Calculated properties

crystal  space group  case  method  remark  highest phonon wavenumber at q = 0 (without LO–TO splitting) [cm⁻¹]  expt.
NiGa2O4  I4/mmm  -  PET-OMat-S (machine-learned potential)  without LO-TO splitting  747  -
tausonite (SrTiO3)  -  (001) in-plane biaxial strain of +0.5%  DFT (PBE)  without LO-TO splitting  509  unstrained SrTiO3 (cubic perovskite, Pm-3m): highest zone-centre phonon = 546.1 cm⁻¹ (single crystal, 300 K, FTIR reflectivity)
ordered InP0.5As0.5  R3m  -  PET-OMat-S (machine-learned potential)  without LO-TO splitting  288  -
ordered MoS1.5Te0.5  P3m1  uniaxial strain ε = +1.5% along [0001]  PET-OMat-S+D3(BJ) (machine-learned potential)  without LO-TO splitting  449  -